DFT results

- clinopyroxene-type LiVO3: DFT-HSE06 theoretical band gap 4.65 eV [experiment: band gap = 3.1 eV (powder, 295 K, diffuse reflectance)]
- (001) surface of Sb-containing Ge at −1.5% strain and a relative As chemical potential of −0.36 eV: LDA surface energy 0.746 J/m², clearing potential -0.674 eV, distance to a phase boundary 0.31 eV, segregation energy -1.39 eV